Simulation summary

| compound | space group | system | theory | remark | result | lab value |
|---|---|---|---|---|---|---|
| Y4ZnC2Bi | P-6m2 | (11-20) surface, 5.4-Å-thick slab | HSE | - | mean density of states in a window of roughly ±0.2 eV centred on EF 0.415 states/eV per atom | - |
| thallous nitrite | P3_121 | (10-10) surface, 15.9-Å-thick slab | MS1 | doubtful: it includes the strain energy of another functional's geometry | surface energy 0.07 J m-2 | - |
| Hf4SeS | P-6m2 | - | GGA-PBEsol | - | mean density of states in a window of roughly ±0.4 eV centred on EF 0.469 states/eV per atom | - |
| MgLaCuZn | F-43m | neutral Zn on the Mg site (Zn_Mg), supercell size: 32 atoms, reference: pure elements | rMS-RPBEl | doubtful: it includes the strain energy of another functional's geometry | ΔEf 0.32 eV | - |
| RuIr7 | Fm-3m | neutral Ru on the Ir site (Ru_Ir) (next to 12 Ir), 32-atom simulation cell | GGA-PBEsol | - | mean density of states in a window of roughly ±0.4 eV centred on EF 0.938 states/eV per atom | - |
| CrMn2SbO6 | P2_1/c | - | HISS | not the ground state | calculated widest band gap in the vicinity of the Fermi level 4.310 eV; calculated HOMO-LUMO gap 4.310 eV; largest atomic spin magnetic moment 4.433 μB | ordered moment = 4.8 μB (for Mn, 2 K, neutron powder diffraction) |
| cubic potassium hexabromoiridate | - | (111) surface, 5.9-Å-thick slab | HSE | doubtful: the cells may be in different spin or electronic states, so their differences needn't come from the stated change | work function φ 6.67 eV | - |
| Ge3P4 | P-43m | neutral Cu in an interstitial position (Cu_i), 28-atom simulation cell | r²SCAN | - | calculated widest band gap in the vicinity of the Fermi level 0.361 eV; calculated HOMO-LUMO gap 0.000 eV | - |